Computed values

We ran PBEsol on MgCaGe2Si2 (R3m) and found that its unit-cell edge length a is 3.840 Å, its c-axis length is 29.55 Å, its crystallographic density D_x is 3.509 g/cm3, its mean nearest-neighbour (NN) spacing is 2.601 Å, its minimum first-shell coordination distance d_min of Ge is 2.476 Å and its longest Ge–neighbour distance in the first coordination sphere is 2.476 Å.

When ZnCd4Mg2Se7 (R3m) is calculated with PBEsol, the unit-cell edge length a is 4.228 Å, the c-axis length is 72.61 Å, the crystallographic density D_x is 4.947 g/cm3 and the mean nearest-neighbour (NN) spacing is 2.566 Å.

When SnZrTe4 (P-3m1) (-0.5% equibiaxial strain in (0001)) is calculated with r2SCAN+D3(BJ), the unit-cell edge length a is 4.031 Å, the c-axis length is 13.51 Å, the crystallographic density D_x is 6.290 g/cm3, the mean nearest-neighbour (NN) spacing is 2.919 Å, the minimum first-shell coordination distance d_min of Sn is 2.926 Å and the longest Sn–neighbour distance in the first coordination sphere is 2.926 Å.

When FeMnCu2O4 (C2/c) is calculated with PBE+U, the unit-cell edge length a is 8.278 Å, the lattice parameter b is 8.290 Å, the c-axis length is 6.497 Å and the conventional unit cell angle β is 129.4 degrees.

We ran PBE on AgInSSe (I212121) and found that its unit-cell edge length a is 5.990 Å, its lattice parameter b is 6.104 Å, its c-axis length is 11.80 Å, its crystallographic density D_x is 5.136 g/cm3 and its mean nearest-neighbour (NN) spacing is 2.561 Å.

When Hf2P3I3 (Pm) is calculated with PBE+D3(BJ), the unit-cell edge length a is 5.791 Å, the lattice parameter b is 3.794 Å, the c-axis length is 9.130 Å, the crystallographic density D_x is 6.927 g/cm3, the mean nearest-neighbour (NN) spacing is 2.622 Å and the conventional unit cell angle β is 97.04 degrees.

When InLi2La (Fm-3m) (at a pressure of 0.5 GPa) is calculated with PBEsol, the unit-cell edge length a is 7.002 Å, the crystallographic density D_x is 5.177 g/cm3, the mean nearest-neighbour (NN) spacing is 3.032 Å, the minimum first-shell coordination distance d_min of In is 3.032 Å, the longest In–neighbour distance in the first coordination sphere is 3.032 Å and the relative volume variation is -1.140 %.

We ran PBE on Co2Nd5As (I4/mcm) and found that its unit-cell edge length a is 7.799 Å and its c-axis length is 13.15 Å.

We ran PBEsol on Fe3C (Pnma) (-1.5% equibiaxial strain in (100)) and found that its unit-cell edge length a is 5.013 Å, its lattice parameter b is 6.561 Å, its c-axis length is 4.326 Å, its crystallographic density D_x is 8.382 g/cm3, its mean nearest-neighbour (NN) spacing is 1.944 Å and its minimum first-shell coordination distance d_min of Fe is 1.933 Å. When Fe3C (oP16, Pnma) is measured, a = 5.09 Å (on the paper's own axes). When unstrained Fe3C (cementite, Pnma) is measured, the density is 7.66 g/cm³ (specific gravity, phase in cast iron).

We ran LDA on LuMo6S8 (R-3) (+2.4% biaxial strain in the (0001) plane) and found that its unit-cell edge length a is 9.103 Å, its c-axis length is 10.98 Å, its crystallographic density D_x is 6.366 g/cm3, its mean nearest-neighbour (NN) spacing is 2.409 Å, its minimum first-shell coordination distance d_min of S is 2.382 Å and its longest S–neighbour distance in the first coordination sphere is 2.565 Å. Experiment gives unstrained LuMo6S8 (rhombohedral, R-3) a = 9.08, c = 11.15 Å (hexagonal axes).

We ran PBEsol on NaNbO2 (P63/mmc) and found that its unit-cell edge length a is 2.946 Å, its c-axis length is 11.51 Å, its crystallographic density D_x is 5.674 g/cm3 and its mean nearest-neighbour (NN) spacing is 2.184 Å. Measurements on it find a = 2.955, c = 11.647 Å (diffraction).

We ran PBEsol on Ti4Ru5Ni (P4/mmm) (-1% biaxial strain in the (110) plane) and found that its unit-cell edge length a is 3.050 Å, its c-axis length is 14.60 Å, its crystallographic density D_x is 9.239 g/cm3, its mean nearest-neighbour (NN) spacing is 2.568 Å, its minimum first-shell coordination distance d_min of Ru is 2.520 Å and its longest Ru–neighbour distance in the first coordination sphere is 3.050 Å.

We ran PBE+D3(BJ) on MoW3S4Se4 (P3m1) (-1% equibiaxial strain in (0001)) and found that its unit-cell edge length a is 3.180 Å, its c-axis length is 24.96 Å, its crystallographic density D_x is 8.292 g/cm3, its mean nearest-neighbour (NN) spacing is 2.453 Å, its minimum first-shell coordination distance d_min of S is 2.398 Å and its longest S–neighbour distance in the first coordination sphere is 2.414 Å.

We ran PBEsol on GaInP2 (P3m1) (-1% axial strain in the [0001] direction) and found that its unit-cell edge length a is 3.993 Å, its c-axis length is 6.523 Å, its crystallographic density D_x is 4.544 g/cm3, its mean nearest-neighbour (NN) spacing is 2.398 Å, its minimum first-shell coordination distance d_min of In is 2.487 Å and its longest In–neighbour distance in the first coordination sphere is 2.529 Å.

When Ga3Al5N3As5 (Cm) (+0.5% biaxial strain in the (100) plane) is calculated with PBEsol, the unit-cell edge length a is 23.28 Å, the lattice parameter b is 3.830 Å, the c-axis length is 6.668 Å, the crystallographic density D_x is 4.251 g/cm3, the mean nearest-neighbour (NN) spacing is 2.148 Å and the minimum first-shell coordination distance d_min of Ga is 1.938 Å.

We ran PBE on Zn6Co7Ge2 (Fd-3m) and found that its unit-cell edge length a is 11.44 Å.